Formula, Space group, Case, Method, Remark, Calculated band gap [eV], lab value
Heusler TaNi₂Ga(110) slab, -, 8.4 Å thin film, HSE06, -, 0.0, -
LaNiGe₂(001) slab, #62, 15.7 Å thin film, HSE06, -, 0.0, -
Bi₅Sb₇, -, "(010)-cut slab, approximately 13 Å in thickness, {11-20}-oriented with respect to the parent hexagonal axes", HSE06, -, 0.3, -
Mo₂Sn₃Te₁₀, #12, -, MVS, -, 0.0, -
CsNa₂F₃(010) slab, #71, 4.6 Å thin film, HSE06, -, 6.9, -
CrZn4, I4/m, -, HSE06, -, 0.0, -
CsICl₆(11-20) slab, #166, 10.0 Å thin film, mBEEF, -, 2.7, -
TiTaNiAu(110) slab, #99, 9.0 Å thin film, HISS, -, 0.0, -
Ta₂WMoO₁₁, #160, "two-dimensional structure, 2 layers thick", HISS, -, 4.9, -
Ag₂Cr₂SiS₆(010) slab, #12, 5.1 Å thin film, WC, not the ground state, 0.0, -
calcium hydride fluoride, #216, -, PBEsol, -, 4.5, -
HoFe3C2, P6/mmm, -, HSE06, -, 0.0, -
tantalum, #194, -, PBEsol, -, 0.0, "Ta (phase not stated): band gap 0 eV (a metal, no gap)"
Hf₈Sn(101) slab, #139, 7.8 Å thin film, HISS, -, 0.0, -
CeFe2Ge2, I4/mmm, -, PBEsol, -, 0.0, "band gap 0 eV (a metal, no gap)"
Pb₂HgS₂I₂(010) slab, #12, 4.4 Å thin film, HISS, -, 3.4, -
Rb₂RhCo₂S₄, #69, -, HISS, -, 2.3, -
Sc₆Se₅(110) slab, #12, 10.8 Å thin film, r²SCAN, -, 0.0, -
Ti₃In(111) slab, #221, 4.7 Å thin film, HSE03, -, 0.0, -
InAlTe3, Cc, "(010) surface, 6.4 Å film", N12-SX, -, 1.7, -
MoWP2O8F2, P-1, -, HSE06, -, 0.0, -
VSnS₄, #31, "two-dimensional structure, 1-layer", BEEF-vdW, -, 0.0, -
YPt₄Ge, -, "(001)-cut slab, thickness: approx. 14 Å, indexing: ordered cell, substitution: La for outermost Y", HISS, -, 0.0, -
Cu₂AsCl, #156, -, PBEsol, -, 0.0, -
Nb₄W₃Mo₂(10-10) slab, #164, 3.9 Å thin film, PBEsol, -, 0.0, -
Sc₂Au₃Ag(110) slab, #99, 7.4 Å thin film, HSE06, -, 0.0, -
SrRhZn, Pnma, "(010) surface, 9.0 Å film", HSE06, -, 0.0, -
lanthanum tantalate, #15, -, MS2, -, 4.3, -
Mg₂AgGaSe₄(100) slab, #121, 6.0 Å thin film, HSE06, -, 2.2, -
Ta₂NbRu(110) slab, #225, 9.0 Å thin film, PBEsol, -, 0.0, -
TiAs, Cmcm, -, r²SCAN, -, 0.0, "TiAs (P63/mmc): band gap 0 eV (metallic, no gap)"
HfZr₂Ti₂N₅(110) slab, #107, 4.4 Å thin film, PBEsol, -, 0.0, -